In the lab, Cu2HgGeS4 (I-42m) shows a volume of 19.84 Å³/atom (diffraction). SevenNet-l3i5 (machine-learned potential) predicts that stannite Cu₂HgGeS₄ (I4̄2m) has a volume of 20.5 Å³ per atom.
SevenNet-l3i5 (machine-learned potential) gives Cr1 Mn1 Si2 (P2₁) (uniaxial strain ∥ [010]: +1%) an energy relative to the unstrained cell of 0.739 meV/atom and a uniaxial stress, positive in tension of 1.974 GPa.